{"formula": "CuPt", "sg": "P6̄m2", "xc": "PBEsol", "remark": "without LO-TO splitting", "highest phonon wavenumber at q = 0 (without LO–TO splitting) [cm⁻¹]": 242}
{"formula": "perovskite CsCdF₃", "case": "ε_biax = -1% in the (001) plane", "xc": "PBEsol", "remark": "without LO-TO splitting", "highest phonon wavenumber at q = 0 (without LO–TO splitting) [cm⁻¹]": 402}
{"formula": "C", "sg": "Fd3̄m", "case": "ε_[001] = +0.8%, uniaxial", "experiment": "unstrained C (diamond, Fd-3m): highest zone-centre phonon = 1332 cm⁻¹ (single crystal, T2g, Raman)", "xc": "PBEsol", "remark": "without LO-TO splitting", "highest phonon wavenumber at q = 0 (without LO–TO splitting) [cm⁻¹]": 1304}
{"formula": "anatase (TiO₂)", "experiment": "highest zone-centre phonon = 639 cm⁻¹ (anatase, powder, Raman)", "xc": "PBEsol", "remark": "without LO-TO splitting", "highest phonon wavenumber at q = 0 (without LO–TO splitting) [cm⁻¹]": 622}
{"formula": "Sc₃YN", "sg": "Pm3̄m", "xc": "PET-MAD-S 1.6 (machine-learned potential)", "remark": "without LO-TO splitting", "highest phonon wavenumber at q = 0 (without LO–TO splitting) [cm⁻¹]": 326}
{"formula": "MgAg₂In", "sg": "Fm3̄m", "xc": "PET-OMAD-S (machine-learned potential)", "remark": "without LO-TO splitting", "highest phonon wavenumber at q = 0 (without LO–TO splitting) [cm⁻¹]": 203}
{"formula": "HT-LiCoO₂", "case": "ε_biax = -1.2% in the (0001) plane", "experiment": "unstrained LiCoO2 (rhombohedral layered, R-3m): highest zone-centre phonon = 595 cm⁻¹ (Raman spectroscopy)", "xc": "PBEsol", "remark": "without LO-TO splitting", "highest phonon wavenumber at q = 0 (without LO–TO splitting) [cm⁻¹]": 596}
{"formula": "TaSiB2", "sg": "R-3m", "xc": "PBEsol", "remark": "without LO-TO splitting", "highest phonon wavenumber at q = 0 (without LO–TO splitting) [cm⁻¹]": 602}
{"formula": "WRuSi", "sg": "F4̄3m", "xc": "LDA", "remark": "without LO-TO splitting", "highest phonon wavenumber at q = 0 (without LO–TO splitting) [cm⁻¹]": 322}
{"formula": "Ti₂Fe", "sg": "I4/mcm", "xc": "PET-OMAD-S (machine-learned potential)", "remark": "without LO-TO splitting", "highest phonon wavenumber at q = 0 (without LO–TO splitting) [cm⁻¹]": 290}
{"formula": "antifluorite Na₂O", "case": "ε_[001] = -3%, uniaxial", "xc": "PBEsol", "remark": "without LO-TO splitting", "highest phonon wavenumber at q = 0 (without LO–TO splitting) [cm⁻¹]": 296}
{"formula": "RuNiGe₂", "sg": "P4/mmm", "xc": "PBEsol", "remark": "without LO-TO splitting", "highest phonon wavenumber at q = 0 (without LO–TO splitting) [cm⁻¹]": 258}
{"formula": "L12 YPt₃", "xc": "SevenNet-l3i5 (machine-learned potential)", "remark": "without LO-TO splitting", "highest phonon wavenumber at q = 0 (without LO–TO splitting) [cm⁻¹]": 194}
{"formula": "B1 CaSe", "case": "pressure: 2 GPa", "experiment": "CaSe (Fm-3m) at ambient pressure: highest zone-centre phonon = 168 cm⁻¹ (single crystal, infrared reflection)", "xc": "PBE", "remark": "without LO-TO splitting", "highest phonon wavenumber at q = 0 (without LO–TO splitting) [cm⁻¹]": 187}
{"formula": "half-Heusler TiCoSb", "case": "pressure: 8 GPa", "experiment": "TiCoSb (half-Heusler, F-43m) at ambient pressure: highest zone-centre phonon = 264 cm⁻¹ (300 K, Raman spectroscopy)", "xc": "r2SCAN", "remark": "without LO-TO splitting", "highest phonon wavenumber at q = 0 (without LO–TO splitting) [cm⁻¹]": 286}
{"formula": "Ga₂AlAs₃", "sg": "Imm2", "xc": "PBEsol", "remark": "without LO-TO splitting", "highest phonon wavenumber at q = 0 (without LO–TO splitting) [cm⁻¹]": 356}
{"formula": "NaIn", "sg": "Fd3̄m", "case": "ε_biax = +1.2% in the (001) plane", "xc": "PBEsol", "remark": "without LO-TO splitting", "highest phonon wavenumber at q = 0 (without LO–TO splitting) [cm⁻¹]": 172}
{"formula": "half-Heusler LiGaSi", "xc": "PET-OMAD-S (machine-learned potential)", "remark": "without LO-TO splitting", "highest phonon wavenumber at q = 0 (without LO–TO splitting) [cm⁻¹]": 356}
{"formula": "ZrWN", "sg": "P4/nmm", "xc": "SevenNet-l3i5 (machine-learned potential)", "remark": "without LO-TO splitting", "highest phonon wavenumber at q = 0 (without LO–TO splitting) [cm⁻¹]": 409}
{"formula": "GaBP₂", "sg": "P3m1", "xc": "PBEsol+D3(BJ)", "remark": "without LO-TO splitting", "highest phonon wavenumber at q = 0 (without LO–TO splitting) [cm⁻¹]": 720}
{"formula": "VFe₂In", "sg": "Fm3̄m", "xc": "PBEsol", "remark": "without LO-TO splitting", "highest phonon wavenumber at q = 0 (without LO–TO splitting) [cm⁻¹]": 269}
{"formula": "CaCS₃", "sg": "R3̄c", "xc": "PBEsol", "remark": "without LO-TO splitting", "highest phonon wavenumber at q = 0 (without LO–TO splitting) [cm⁻¹]": 920}
{"formula": "rock-salt TaC", "case": "pressure: 8 GPa", "xc": "PBEsol", "remark": "without LO-TO splitting", "highest phonon wavenumber at q = 0 (without LO–TO splitting) [cm⁻¹]": 587}
{"formula": "LaAgSb₂", "sg": "P4/nmm", "experiment": "highest zone-centre phonon = 151 cm⁻¹ (single crystal, 295 K, Raman)", "xc": "PBEsol", "remark": "without LO-TO splitting", "highest phonon wavenumber at q = 0 (without LO–TO splitting) [cm⁻¹]": 160}
{"formula": "delafossite AgInO₂", "sg": "R3̄m", "experiment": "highest zone-centre phonon = 614 cm⁻¹ (3-layer polytype, powder, Raman)", "xc": "PBEsol", "remark": "without LO-TO splitting", "highest phonon wavenumber at q = 0 (without LO–TO splitting) [cm⁻¹]": 602}
{"formula": "rock-salt LaS", "case": "ε_biax = -0.8% in the (001) plane", "xc": "PBE", "remark": "without LO-TO splitting", "highest phonon wavenumber at q = 0 (without LO–TO splitting) [cm⁻¹]": 262}
{"formula": "OsSi", "sg": "P2₁3", "case": "using the CoSi cell parameters", "xc": "PET-OMAD-S (machine-learned potential)", "remark": "without LO-TO splitting", "highest phonon wavenumber at q = 0 (without LO–TO splitting) [cm⁻¹]": 595}
{"formula": "CrB-type NbB", "sg": "Cmcm", "xc": "PBEsol", "remark": "without LO-TO splitting", "highest phonon wavenumber at q = 0 (without LO–TO splitting) [cm⁻¹]": 622}
{"formula": "α-Hf", "case": "under +1.5% shear between [0001] and [112̄0]", "xc": "PET-OMAD-S (machine-learned potential)", "remark": "without LO-TO splitting", "highest phonon wavenumber at q = 0 (without LO–TO splitting) [cm⁻¹]": 116}
{"formula": "Ca₂Pd₂Cd", "sg": "Immm", "xc": "PBEsol", "remark": "without LO-TO splitting", "highest phonon wavenumber at q = 0 (without LO–TO splitting) [cm⁻¹]": 210}
{"formula": "PdAgSn2", "sg": "P-3m1", "xc": "r2SCAN", "remark": "without LO-TO splitting", "highest phonon wavenumber at q = 0 (without LO–TO splitting) [cm⁻¹]": 184}
{"formula": "GaScInN₃", "sg": "I4mm", "xc": "PET-MAD-S 1.6 (machine-learned potential)", "remark": "without LO-TO splitting", "highest phonon wavenumber at q = 0 (without LO–TO splitting) [cm⁻¹]": 680}